Calculated properties

r²SCAN+rVV10 gives LaHfSbO6 (space group P21/m) a V/N of 13 Å^3/atom.

DFT (r2SCAN) predicts that Cu2PtGe (copper platinum germanide) (space group Pmmn) (nonmagnetic calculation) has a V/N of 13 Å^3/atom.

r²SCAN+rVV10 gives H2Si3CO5 (space group Fmm2) a V/N of 15 Å^3/atom.

r²SCAN+rVV10 gives In2Ge2Te5 (space group R-3m) a V/N of 32 Å^3/atom.

DFT (r2SCAN) gives silicon(IV) iodide (space group I-42m) a V/N of 48 Å^3/atom. As measured, SiI4 (Pa-3) has a volume of 42.98 Å³/atom (diffraction).

r²SCAN+U predicts that cupric sulfate (space group C2/c) has a V/N of 11 Å^3/atom. Measurements on CuSO4 (Pnma) find a volume of 11.30 Å³/atom (diffraction).

DFT (r2SCAN) gives Sc4SnO (scandium tin oxide) (space group C2/c) a V/N of 19 Å^3/atom.

r²SCAN+rVV10 gives AgInGe2As4 (space group I-4) a V/N of 25 Å^3/atom.

DFT (r2SCAN) gives TiV3N4 (space group Cmmm) a V/N of 9 Å^3/atom.

r²SCAN+U gives Ru2VO4F2 (space group P42/mnm) a V/N of 11 Å^3/atom.

DFT (r2SCAN) gives VNi8Si2 (space group Immm) a V/N of 11 Å^3/atom.

r²SCAN+U+rVV10 predicts that CsFeI3 (cesium iron iodide) (space group C2/c) has a V/N of 39 Å^3/atom.

r²SCAN+rVV10 gives Bi2CuInO6 (bismuth copper indium oxide) (space group P-1) a V/N of 13 Å^3/atom.

DFT (r2SCAN) gives VPd4Cu3 (space group Im-3m) a V/N of 14 Å^3/atom.

r²SCAN+U gives Cu2FeSc2RhO7 (space group R3m) a V/N of 12 Å^3/atom.

DFT (r2SCAN) gives Mn3GaAl5 intermetallic (space group P4/nmm) a V/N of 14 Å^3/atom.